{"compound": "B3 zinc(II) oxide", "system": "-1.6% biaxial strain in the (110) plane", "method": "HSE06", "calculated band gap [eV]": 2.2, "measured": "unstrained ZnO (zinc blende, F-43m): band gap = 3.27 eV"}
{"compound": "CuGa5Te8", "space_group": "P-42m", "method": "HSE06", "calculated band gap [eV]": 1.0}
{"compound": "CuO", "space_group": "P42/mmc", "system": "+4.5% biaxial strain in the (100) plane", "method": "optB88-vdW", "calculated band gap [eV]": 0.0}
{"compound": "ScPdSi", "space_group": "P-62m", "method": "r2SCAN+rVV10", "calculated band gap [eV]": 0.0, "measured": "ScPdSi (Pnma): band gap = 0 eV (a metal, no gap)"}